Computed values

Ag2InAlO4 (P-6m2) / MACE-MPA-0+D3(BJ) (machine-learned potential) / mean atomic volume 13.0 Å3/atom
cubic SrS (strontium sulfide) (Fm-3m), cell parameters taken from SrSe / HSE03 / calculated band gap 3.39 eV [lab value: unstrained SrS (rock salt, Fm-3m): band gap 4.3 eV (indirect)]
rhombohedral BiLi2NbO6 (R-3), -2% (11-20) biaxial strain / PET-MAD-S 1.6 (machine-learned potential) (remark: without LO-TO splitting) / top zone-centre optical mode 815 1/cm
rhombohedral AsIn2P (R3m) / GFN1-xTB (tight binding) / C44 16.94 GPa / Hill-averaged Poisson ratio 0.353 / estimated Vickers hardness (empirical correlation) 2.950 GPa / v_L (polycrystal) 4.105 km s⁻¹ / shear sound speed (polycrystalline) 1.954 km s⁻¹ / Θ_D (elastic) 217.5 K
Nb2AsP (Pc), +1.5% uniaxial strain along [010] / GGA-PBE / unit cell dimension a 4.822 angstrom / cell parameter along the b axis 4.892 angstrom / length of lattice vector c 6.234 angstrom / density ρ 7.142 g cm⁻³ / average nearest-neighbor distance ⟨d_NN⟩ 2.565 angstrom / distance from phosphorus to the closest atom in its first coordination shell 2.558 angstrom
monoclinic LaLuO3 (lanthanum lutetium oxide) (P21/m), +1% (001) biaxial strain / MACE-MPA-0 (machine-learned potential) / mean atomic volume 14.7 Å3/atom
rhombohedral B13N2, at 16 gigapascals / r²SCAN / unit cell dimension a 5.381 angstrom / length of lattice vector c 12.13 angstrom / density ρ 2.760 g cm⁻³ / average nearest-neighbor distance ⟨d_NN⟩ 1.565 angstrom / distance from nitrogen to the closest atom in its first coordination shell 1.405 angstrom / d_max from N to its first coordination shell 1.534 angstrom [lab value: B13N2 (R-3m) at ambient pressure: a = 5.458, c = 12.253 Å (298 K, X-ray powder diffraction), density 2.666 g/cm³]
rhombohedral MnSe (manganese selenide) (R-3m) / HSEsol / largest local spin magnetic moment μ_spin 4.387 Bohr magnetons
tetragonal CuSe (copper(II) selenide) (P4/nmm), under uniaxial strain of -2.25% in the [100] direction, other dimensions fixed / PBE+D3(BJ) (remark: without LO-TO splitting) / top zone-centre optical mode 244 1/cm [lab value: unstrained CuSe (hexagonal CuSe, P63/mmc): highest zone-centre phonon 262 cm⁻¹ (powder, micro-Raman spectroscopy)]
monoclinic Ge4Ni3Pt (Pm) / MACE-MPA-0 (machine-learned potential) / Voigt–Reuss–Hill shear modulus 48.51 GPa / isotropic Young's modulus in the Voigt–Reuss–Hill (VRH) scheme 128.8 GPa
monoclinic C2Hf3N2Zr (C2/m), +2.4% biaxial strain in (001), no Poisson relaxation / GGA-PBE (remark: doubtful) / E_strained − E_unstrained 25.04 meV per atom
orthorhombic O4SiSn (Cmmm), -1.5% (001) biaxial strain / rev-vdW-DF2 / calculated E_g (direct) 1.885 eV
trigonal HgSSeZn (P3m1), +0.8% (0001) biaxial strain / GGA-PBEsol / wavenumber of the lowest-lying optical phonon at the Brillouin zone centre (negative if imaginary) 17.83 1/cm
NaLiO8Cl2 (Amm2), +2.4% biaxial strain in the (100) plane / GGA-PBEsol / calculated band gap 5.43 eV
monoclinic C4Hf2WZr (C2/m) / r²SCAN / density of states within about 0.2 eV of the Fermi energy 0.287 states/eV per atom
TiNbRu2 (P4/mmm), +2% biaxial strain in the (001) plane / MACE-MPA-0 (machine-learned potential) / mean atomic volume 15.5 Å3/atom